Simulation summary

compound	space group	case	experiment	method	average volume per atom [Å3/atom]
Si2Bi2O	I4/mmm	at 3 GPa	-	PBE+D3(BJ)	27.8
AlIn₂N₃	#119	-	-	SCAN	13.6
Ga₆PdMg	#123	-	-	MS2	18.0
nickel disilicide	#139	-	NiSi2 (Fm-3m): volume = 13.17 Å³/atom (diffraction)	PBE	12.8